formula & symmetry & system & method & remark & result & lab value \\
\hline
Na$_2$CsH$_2$F(010) surface & Immm & 4.6 Å film & hybrid DFT (HSE06) & - & ionisation energy 4.82 eV & - \\
MAX-phase GaTa$_2$C & - & La incorporated on the Ta sublattice (LaTa), 1 in 16 & DFT (r2SCAN) & doubtful & ΔE$_{sub}$ 2.50 eV & - \\
GaNiZr$_4$(100) surface & I422 & 6.7 Å film & r2SCAN+rVV10 & - & average DOS within approximately ±0.2 eV of the Fermi level 0.936 states/eV per atom & - \\
Hf3Rh4In & R-3m & neutral Hf vacancy (8-fold site), 32-atom cell & DFT (r2SCAN) & - & mean outward NN displacement Δr around the defect 0.085 Å; max. displacement of host atoms 0.139 Å & - \\
TaHf$_4$SSe$_9$ & P1 & neutral vacancy on the Se sublattice (VSe) (site 2 of 9), 30-atom cell & DFT-LDA & - & average DOS within approximately ±0.4 eV of the Fermi level 0.328 states/eV per atom & - \\
double perovskite WNiCa$_2$O$_6$ & - & - & HLE16 & - & max. atomic spin moment m$_s$ 1.501 Bohr magnetons & ordered moment 1.94 μB (for Ni, at 10 K, by neutron diffraction, on a powder) \\
Ti$_2$Te & C2/m & - & DFT (r2SCAN) & - & V/N 20.6 Å3/atom & - \\
VO$_3$ & C2/m & - & rVV10 & - & max. atomic spin moment m$_s$ 0.624 Bohr magnetons & - \\
Cu$_3$SbSe$_4$ & P$\bar{4}$3m & I incorporated on the Se sublattice (ISe), 1 in 16 & DFT (r2SCAN) & - & ΔE$_{sub}$ 0.31 eV & - \\
Mo$_7$V$_2$ & P$\bar{3}$m1 & neutral Mo antisite on the vanadium site (Mo$_\text{V}$), 36-atom cell & DFT (PBEsol) & - & average DOS within approximately ±0.4 eV of the Fermi level 0.579 states/eV per atom & - \\
Al$_4$Ti$_2$Hf(101) surface & I4/mmm & 8.3 Å film & hybrid DFT (HSE06) & - & work function φ 4.45 eV & - \\
MgZn6Se7 & R3m & - & r2SCAN0 & - & calculated largest eigenvalue gap in the neighborhood of the Fermi level 3.491 eV; calculated ε(lowest unoccupied) − ε(highest occupied) 3.491 eV & - \\